N1 Nb1 Si1 Zr1 [R3m, rhombohedral] / MACE-MPA-0 (machine-learned potential) / heat of formation -0.85 eV atom⁻¹
Ta2WN3 [P-62m] / DFT-PBE / heat of formation -0.84 eV atom⁻¹
Rb2PtGe2 [P-3m1] / DFT (LDA) / heat of formation 0.01 eV atom⁻¹
Co2 Pd1 [I4/mcm, tetragonal] / DFT-PBEsol / heat of formation 0.48 eV atom⁻¹
B1 Ga1 P1 Sb1 [Pmm2, orthorhombic] / PET-OMAD-S (machine-learned potential) (remark: doubtful: it relaxed to a cell whose proportions differ from the given one's by over 8%) / heat of formation 0.08 eV atom⁻¹
S6 Se2 Sn1 W3 [Pm, monoclinic] / r2SCAN+rVV10 (remark: doubtful: it includes the strain energy of another functional's geometry) / heat of formation -0.55 eV atom⁻¹
HfWN2 [P-6m2] / PET-OMAD-S (machine-learned potential) / heat of formation -1.00 eV atom⁻¹
Sr3BiCoO6 [R-3c] / PBE+U / heat of formation -2.39 eV atom⁻¹
Hf3S5Se [P3m1] / PBE+D3(BJ) / heat of formation -1.63 eV atom⁻¹
Nb1 O4 Sc1 [P-4m2, tetragonal] / DFT-PBEsol / heat of formation -3.05 eV atom⁻¹
Bi1 O6 Sn2 Ta1 [R-3, rhombohedral] / DFT (LDA) / heat of formation -2.07 eV atom⁻¹
B1 Fe3 [Cmcm, orthorhombic] / DFT-PBEsol / heat of formation -0.25 eV atom⁻¹
CsCl-type RuTi / DFT-PBE / heat of formation -0.75 eV atom⁻¹ [observed: formation enthalpy = -154 kJ/mol (by calorimetry)]
Ge1 In2 O7 Si1 [Cm, monoclinic] / DFT (r2SCAN) (remark: doubtful: it includes the strain energy of another functional's geometry) / heat of formation -2.19 eV atom⁻¹
O6 Pb2 Sn1 Zr1 [Cm, monoclinic] / DFT (r2SCAN) / heat of formation -2.19 eV atom⁻¹
Al3 B5 N8 [Pmm2, orthorhombic] / DFT (LDA) (remark: doubtful: it includes the strain energy of another functional's geometry) / heat of formation -1.30 eV atom⁻¹
Ge1 In2 Sb2 Te7 [P3m1, trigonal] / rVV10 / heat of formation -0.16 eV atom⁻¹
Ga1 In3 P4 [P-43m, cubic] / DFT (LDA) / heat of formation -0.25 eV atom⁻¹
Bi1 Ga6 Sb5 [P-4m2, tetragonal] / DFT-PBE / heat of formation -0.13 eV atom⁻¹
Ge3 O8 Zr1 [Cm, monoclinic] / DFT-PBEsol / heat of formation -1.95 eV atom⁻¹
La1 Li6 P4 Y1 [P2/m, monoclinic] / DFT-PBE / heat of formation -1.03 eV atom⁻¹
Ba7 Fe1 O12 Pt2 [R32, rhombohedral] / PBE+U / heat of formation -2.41 eV atom⁻¹
Ti4H5 [P-42m] / DFT-PBEsol (remark: doubtful: it includes the strain energy of another functional's geometry) / heat of formation -0.49 eV atom⁻¹
As2 B4 In1 N3 [Cm, monoclinic] / r2SCAN+D3(BJ) / heat of formation -0.21 eV atom⁻¹
Pt3 Se10 Ti2 [P-3m1, trigonal] / vdW-DF-C09 (remark: doubtful: it includes the strain energy of another functional's geometry) / heat of formation -0.63 eV atom⁻¹
Al2 As2 Ga1 Sb1 [P3m1, trigonal] / DFT (LDA) / heat of formation -0.27 eV atom⁻¹
Ag3 As2 Ca3 P1 [P-62c, hexagonal] / PET-OMat-S+D3(BJ) (machine-learned potential) / heat of formation -0.81 eV atom⁻¹
Sb1 Se4 V1 [P-6m2, hexagonal] / PBE+D3(BJ) / heat of formation -0.26 eV atom⁻¹
Mg3SeTe2 [P3m1] / DFT-PBEsol / heat of formation -0.93 eV atom⁻¹
Mn2 O6 Sr3 [R-3c, rhombohedral] / PBE+U / heat of formation -2.69 eV atom⁻¹
In1 Ni2 Sb1 [Immm, orthorhombic] / DFT-PBEsol (remark: doubtful) / heat of formation 0.11 eV atom⁻¹
LuS [F-43m] / DFT (r2SCAN) / heat of formation -1.75 eV atom⁻¹ [observed: LuS (Fm-3m): formation enthalpy = -416.6 kJ/mol (powder, 298 K, Knudsen effusion mass spectrometry with Gibbs-Duhem integration)]